Simulation summary

Task: estimate the DFT-r2SCAN result for orthorhombic perovskite EuHfO3.
Answer: density 9.30 g/cm³, energy above the lowest-energy combination of other phases -51 meV/atom and E_coh 7.03 eV atom⁻¹

Task: estimate the DFT-PBE result for tetragonal LaMn2Si2 (lanthanum manganese silicide) (#139).
Answer: density 5.92 g/cm³, energy above the lowest-energy combination of other phases -18 meV/atom, E_coh 4.76 eV atom⁻¹ and DOS at the Fermi level 0.66 per eV per atom

Q: What does DFT-r2SCAN give for ZrBe2 (P42/mmc)?
A: The formation enthalpy is -0.14 eV atom⁻¹.

Q: What does HSE06 under pressure (with r2SCAN+rVV10's cells and pressures) give for orthorhombic Ba4 F1 I4 N1 (#23)?
A: The dE_g/d ln V of the lowest direct gap (HSE06) is 3.27 eV.

Q: What does DFT-HSE06 give for hexagonal TiO2 (titanium oxide) (#180)?
A: The calculated band gap E_g is 5.12 eV.
In experiments on TiO2 (TiO2(B)), the band gap is 3.0 eV (n-type).

Q: What does r2SCAN+rVV10 give for zinc blende InN?
A: The K_0 is 143 GPa.
In the lab, InN (wurtzite, P63mc) shows a bulk modulus of 144 GPa (X-ray diffraction).

Q: What does DFT-PBE give for cubic intermetallic NdMg3 (#221)?
A: The V/N is 26.9 A^3/atom.
Experiment gives NdMg3 (Fm-3m) a volume of 25.23 Å³/atom (diffraction).

Task: estimate the DFT-HSE06 result for orthorhombic Cs2SnO3 (cesium tin oxide) (#63).
Answer: calculated minimum direct band gap 4.19 eV

Q: What does r2SCAN+D4 give for triclinic Cl4 H1 N1 (#2)?
A: The formation enthalpy is 0.02 eV atom⁻¹.

Task: estimate the DFT-r2SCAN result for orthorhombic Ag1 Na1 O4 P1 (#49).
Answer: maximum local magnetic moment 0.39 Bohr magnetons, magnetic polarization J 0.00 T and energetic preference for ferromagnetism over the lowest-lying alternative ordering -60.5 meV per magnetic atom

Task: estimate the DFT-r2SCAN result for tetragonal As1 I1 Na4 (#141).
Answer: formation enthalpy -0.83 eV atom⁻¹

Q: What does DFT-r2SCAN give for rhombohedral O3 S1 Sr1 (#160)?
A: The magnetic moment is 0.00 μB per atom.

Task: estimate the DFT-r2SCAN result for orthorhombic HgAlF5 (mercury aluminum fluoride) (#71).
Answer: density 5.57 g/cm³, energy above the lowest-energy combination of other phases 46 meV/atom and E_coh 4.06 eV atom⁻¹

Q: What does DFT-PBE give for tetragonal intermetallic Mn3Pd2Pt (#123)?
A: The maximum local magnetic moment is 3.79 Bohr magnetons, the magnetic polarization J is 0.00 T, the absolute spin polarisation at the Fermi level is 0.0 % and the energetic preference for ferromagnetism over the lowest-lying alternative ordering is -284 meV per magnetic atom.

Q: What does r2SCAN+rVV10 give for tetragonal intermetallic Ra2HgBi2 (#139)?
A: The V/N is 49.0 A^3/atom.

Task: estimate the DFT-r2SCAN result for monoclinic AgBiO2 (silver bismuth oxide) (#11).
Answer: calculated band gap E_g 1.60 eV

Task: estimate the DFT-HSE06 result for cubic In2SnS4 (indium tin sulfide) (#227).
Answer: calculated band gap E_g 0.57 eV

Q: What does r2SCAN+rVV10 give for hexagonal H1 La1 S1 (#194)?
A: The V/N is 17.9 A^3/atom.

Q: What does r2SCAN+U give for rhombohedral LiMnTc2O6 (lithium manganese technetium oxide) (#146)?
A: The density is 5.62 g/cm³ and the DOS at the Fermi level is 0.206 per eV per atom.

Task: estimate the r2SCAN+rVV10 result for Ti2InC MAX phase.
Answer: magnetic moment 0.00 μB per atom

Task: estimate the DFT-PBE result for orthorhombic IrGe (iridium germanide) (#62).
Answer: density 13.72 g/cm³, energy above the lowest-energy combination of other phases -3 meV/atom, E_coh 5.83 eV atom⁻¹ and DOS at the Fermi level 0.59 per eV per atom

Task: estimate the rev-vdW-DF2 result for trigonal I1 In1 S1 (#156).
Answer: formation enthalpy -0.48 eV atom⁻¹

Q: What does r2SCAN+U give for trigonal FeO (iron oxide) (#150)?
A: The magnetic polarization J is 0.00 T and the energetic preference for ferromagnetism over the lowest-lying alternative ordering is -53 meV per magnetic atom.

Q: What does DFT-r2SCAN give for CaC2-III (C2/m)?
A: The magnetic moment is 0.00 μB per atom.

Task: estimate the DFT-PBE result for cubic perovskite KMnF3.
Answer: density 3.30 g/cm³, energy above the lowest-energy combination of other phases -24 meV/atom and E_coh 4.21 eV atom⁻¹
When it is measured, the density is 3.42 g/cm³ (perovskite).

Q: What does DFT-r2SCAN give for Eu2BeGe3 (P6/mmm)?
A: The formation enthalpy is -0.62 eV atom⁻¹.

Q: What does r2SCAN+U, with Eu²⁺ and U = 5 eV give for Eu3SnI2 (P-3m1)?
A: The energy position of the first unoccupied 4f state from r²SCAN+U is 7.5 eV and the highest filled 4f level in r2SCAN+U is -2.0 eV.

Q: What does DFT-PBE give for NiPdO2 (R-3m)?
A: The maximum local magnetic moment is 0.66 Bohr magnetons, the magnetic polarization J is 0.00 T, the absolute spin polarisation at the Fermi level is 0.0 % and the energetic preference for ferromagnetism over the lowest-lying alternative ordering is -35 meV per magnetic atom.

Task: estimate the DFT-r2SCAN result for monoclinic Br1 La1 S1 (#14).
Answer: density 4.61 g/cm³, energy above the lowest-energy combination of other phases -15 meV/atom and E_coh 5.19 eV atom⁻¹
Measurements on Br1 La1 S1 (CeSI type, orthorhombic, Pbca) find a density of 4.72 g/cm³ (X-ray density).

Q: What does DFT-r2SCAN give for monoclinic K1 O3 P1 (#14)?
A: The density is 2.61 g/cm³ and the E_coh is 5.00 eV atom⁻¹.
Measurements on K1 O3 P1 (phase not stated) find a density of 2.45 g/cm³ (293 K).

Q: What does DFT-r2SCAN give for Na2TeO3 (Cmc21)?
A: The formation enthalpy is -1.55 eV atom⁻¹.
Measurements on Na2TeO3 (P21/c) find a formation enthalpy of -1003 kJ/mol.

Task: estimate the r2SCAN+D4 result for monoclinic Cl5 O1 P1 (#7).
Answer: magnetic moment 0.00 μB per atom